Computed values

crystal  space group  case  theory  remark  result  observed
ZnPt6W  P4/mmm  -  rMGGAC  -  density of states N(E) averaged over approximately E_F ± 0.2 eV 0.478 states/eV per atom  -
WSr3O6  C2/m  +2% isotropic strain within the (010) plane  MS2  -  direction-averaged hole mass m_h (harmonic mean) 2.458 mₑ  -
Ba2LaRuO6  R-3  +3% uniaxial strain along [0001]  PBEsol  -  magnetic moment 0.30 μ_B/atom  -
La2BaO4  Cmcm  uniaxial strain ∥ [100]: +0.75%  vdW-DF2  -  direction-averaged hole mass m_h (harmonic mean) 1.850 mₑ  -
Nb3Si5C8  P3m1  at 9 GPa  HSE06  -  calculated E_g 0.00 eV  -
SiO2  Cc  +1.5% isotropic strain within the (001) plane  SCAN+rVV10  -  calculated smallest valence-to-conduction band gap at the same k-point 6.004 eV  unstrained SiO2 (P42/mnm): optical gap 8.75 eV (single crystal, 290 K, optical absorption threshold)
C28H24N2O4S4  P-1  at 1 GPa  PET-MAD-S 1.6+D3(BJ) (machine-learned potential)  -  wavenumber of the lowest-lying optical phonon at the Brillouin zone centre (negative if imaginary) 49.87 cm⁻¹  -
φ-AgIn2  I4/mcm  -1.5% uniaxial strain along [001]  r²SCAN  doubtful: the k-mesh, or the interpolation on it, may be too coarse  a-axis length 6.891 angstrom; lattice constant c 5.649 angstrom; smallest first-neighbour distance of silver 2.825 angstrom  unstrained AgIn2 (tetragonal, I4/mcm): a = 6.869, c = 5.604 Å
CuSiO3  R3c  -  PBEsol  -  C44 60.25 GPa; largest atomic spin magnetic moment 0.601 μB; ν_H 0.341; polycrystalline longitudinal sound velocity 7.994 km s⁻¹; S-wave velocity of the polycrystalline material 3.927 km s⁻¹; elastic Debye temperature θ_D 645.1 K  -
SnS2  P21/c  -1% isotropic strain within the (100) plane  HSE06+D3  -  a-axis length 6.366 angstrom; b-axis length 8.742 angstrom; lattice constant c 6.330 angstrom; density ρ 3.505 g/cm³; average nearest-neighbor distance 2.396 angstrom; smallest first-neighbour distance of tin 2.389 angstrom  unstrained SnS2 (α): density 4.5 g/cm³
Fe4CrV3Ta4  P2/m  -  PBEsol  -  elastic Debye temperature θ_D 389.8 K  -
Ag8Ge  I4/mmm  -  LDA  -  volume 16.1 Å³ per atom  -
Ni4Pt3Fe  Immm  -  r²SCAN  -  a-axis length 3.627 angstrom; b-axis length 3.777 angstrom; lattice constant c 14.85 angstrom; density ρ 14.30 g/cm³; average nearest-neighbor distance 2.554 angstrom  -
Pt3V2S4Se6  P3m1  +0.75% isotropic strain within the (0001) plane  PBEsol+DMFT  -  largest paramagnetic-state d-shell local moment at long times 1.468 μB; instantaneous d-shell moment (maximum over sites) 2.129 μB; quasi-particle mass in units of the bare band mass 2.324  -
Ge2SiN4  I-42d  uniaxial strain ∥ [001]: -1%  TPSS  -  calculated smallest valence-to-conduction band gap at the same k-point 2.939 eV  -
Cr3C2  Cmcm  uniaxial strain ∥ [010]: +1.2%  HSE12  -  volume 8.5 Å³ per atom  unstrained Cr3C2 (Pnma): volume 9.02 Å³/atom (diffraction)
Tl2BaO4  Cmcm  -  vdW-DF-cx  -  density of states N(E) averaged over approximately E_F ± 0.4 eV 0.302 states/eV per atom  -
Hf4Au4BiSb3  Fmm2  -  MACE-MPA-0 (machine-learned potential)  doubtful: it includes the strain energy of another functional's geometry  formation energy per atom -0.30 eV/atom  -
Ti3Pt12Cu  P4/mmm  -  PBEsol  -  wavenumber of the lowest-lying optical phonon at the Brillouin zone centre (negative if imaginary) 52.41 cm⁻¹  -
NiPt9Ta2  P4/mmm  -  SevenNet-0 (machine-learned potential)  -  formation energy per atom -0.49 eV/atom  -
ZnSm2Si  P4/mmm  -  PBEsol  -  density ρ 7.169 g/cm³; average nearest-neighbor distance 3.096 angstrom; a-axis length 4.991 angstrom; lattice constant c 3.666 angstrom; average distance from the Sm site to its 14 nearest neighbors 3.301 angstrom  -
CsGeN  P4/nmm  -  LDA  -  direction-averaged hole mass m_h (harmonic mean) 2.457 mₑ  -
Pb3Pt2  P-3m1  -  r2SCAN+SOC  -  density of states N(E) averaged over approximately E_F ± 0.2 eV 0.467 states/eV per atom  -
Nb3HfN2  P4mm  using the HfW3N2 cell parameters  r²SCAN  -  average nearest-neighbor distance 2.181 angstrom; avg. 1NN shell distance (Nb site) 2.201 angstrom  -